Task: estimate the r2SCAN+rVV10 result for hexagonal KHgAs (P63/mmc).
Answer: energy given off on taking up O2 5.78 eV per molecule and mass that the first step takes up as O2 3.8 %

Q: What does r2SCAN+rVV10 give for Sr3BiO3I3 (P21/m)?
A: The density is 5.14 g/cm³, the energy above competing phases is 9 meV/atom and the cohesive energy is 4.37 eV/atom.

Task: estimate the HSE result for CsFe2Se3 (Cmcm).
Answer: theoretical band gap 2.14 eV

Task: estimate the r²SCAN result for HfMo2O8 (P-3m1).
Answer: magnetic moment 0.00 μB/atom

Task: estimate the GGA-PBE result for LaSn3 (P63/mmc).
Answer: volume 28.3 Å³/atom
In the lab, LaSn3 (Pm-3m) shows a volume of 27.17 Å³/atom (diffraction).

Q: What does G0W0 with spin-orbit coupling give for monoclinic CaBiO2I (P21/m)?
A: The theoretical band gap is 4.23 eV.

Task: estimate the r2SCAN+rVV10 result for ThI3Cl (P-1).
Answer: volume 36.4 Å³/atom

Q: What does r2SCAN+rVV10 give for orthorhombic K2RhO2 (Immm)?
A: The formation energy is -1.18 eV/atom.